DFT results

CdZnO2 (R3m)
functional: PET-OMat-S (machine-learned potential)
bulk modulus: 102 GPa

WZ indium monoarsenide
functional: GGA-PBEsol
bulk modulus: 55 GPa
experimental value: InAs (zincblende, F-43m): bulk modulus = 60 GPa

AlCu4Si (P-6m2)
functional: SevenNet-0 (machine-learned potential)
bulk modulus: 130 GPa

ZrC (Fm-3m), on the lattice of TaC
functional: GGA-PBEsol
bulk modulus: 413 GPa
experimental value: unstrained ZrC (cubic, Fm-3m): bulk modulus = 223 GPa (polycrystal, 293 K)

C2SiTa (P63mc)
functional: SevenNet-0 (machine-learned potential)
remark: doubtful: it relaxed to a cell whose proportions differ from the given one's by over 8%
bulk modulus: 187 GPa

Co3Fe2Pt3 (P4mm)
functional: PET-OMat-S (machine-learned potential)
bulk modulus: 143 GPa

bcc elemental iron
functional: GGA-PBE
bulk modulus: 187 GPa
experimental value: bulk modulus = 164 GPa (alpha (bcc), powder, 298 K, X-ray diffraction in diamond anvil cell)

AgAuTe (Cmcm)
functional: PET-OMat-S (machine-learned potential)
remark: doubtful: it relaxed to a cell whose proportions differ from the given one's by over 8%
bulk modulus: 33 GPa

AuBi2Mn2Ni (R3m)
functional: PET-OMat-S (machine-learned potential)
bulk modulus: 75 GPa

Hf2MoN3 (P-3m1)
functional: PET-MAD-S 1.6 (machine-learned potential)
bulk modulus: 244 GPa

SeTe2Zn3 (P3m1)
functional: Stillinger-Weber (force field)
bulk modulus: 69 GPa

InCo3BiS2 (R-3m)
functional: MACE-MPA-0 (machine-learned potential)
bulk modulus: 86 GPa

hexagonal close-packed nickel
functional: MEAM (force field)
bulk modulus: 186 GPa
experimental value: Ni (fcc, Fm-3m): bulk modulus = 176 GPa (polycrystal)

HfN5Ti4 (R-3m)
functional: GGA-PBE
bulk modulus: 267 GPa

AsIn3P2 (Imm2)
functional: GGA-PBEsol
bulk modulus: 63 GPa

WTiSSe3 (P3m1)
functional: GFN1-xTB (tight binding)
bulk modulus: 54 GPa

AgAl4Ir2Ni (Cmmm)
functional: SevenNet-0 (machine-learned potential)
bulk modulus: 157 GPa

Mo3N2Ta (C2/m)
functional: PET-OMat-S (machine-learned potential)
bulk modulus: 270 GPa

Cr4MgSe8 (R3m)
functional: MACE-MPA-0 (machine-learned potential)
remark: doubtful
bulk modulus: 38 GPa

HgSe2Zn (P3m1)
functional: optB88-vdW
bulk modulus: 58 GPa

N3PTi (Amm2)
functional: r2SCAN meta-GGA
bulk modulus: 191 GPa

CoAg (P63/mmc)
functional: PET-OMat-S (machine-learned potential)
bulk modulus: 127 GPa

face-centered cubic copper
functional: PET-OMat-S (machine-learned potential)
bulk modulus: 145 GPa
experimental value: bulk modulus = 142 GPa (0 K)

CsCl-type LaMg
functional: GGA-PBEsol
bulk modulus: 37 GPa

HfCrTiN3 (P3m1)
functional: MACE-MPA-0 (machine-learned potential)
remark: not the ground state
bulk modulus: 245 GPa

InGaSeTe (P-6m2)
functional: PBE+D3(BJ)
bulk modulus: 27 GPa

Al2CdO6Zn2 (R3m)
functional: MACE-MPA-0+D3(BJ) (machine-learned potential)
bulk modulus: 158 GPa

PdAuZn2Ge2 (R3m)
functional: PET-OMat-S (machine-learned potential)
bulk modulus: 89 GPa

RuCo2Ni (P4/mmm)
functional: MACE-MPA-0 (machine-learned potential)
bulk modulus: 224 GPa

rock salt stannous selenide (Fm-3m), lattice parameters set to PbSe values
functional: PET-MAD-S 1.6 (machine-learned potential)
bulk modulus: 36 GPa
experimental value: unstrained SnSe (alpha-SnSe, GeS type, orthorhombic Pnma): bulk modulus = 31.1 GPa (synchrotron powder XRD in DAC)

InO7ScZn4 (P63/mmc)
functional: SevenNet-0 (machine-learned potential)
bulk modulus: 138 GPa

VSn3S7Te (R3m)
functional: SevenNet-0 (machine-learned potential)
bulk modulus: 32 GPa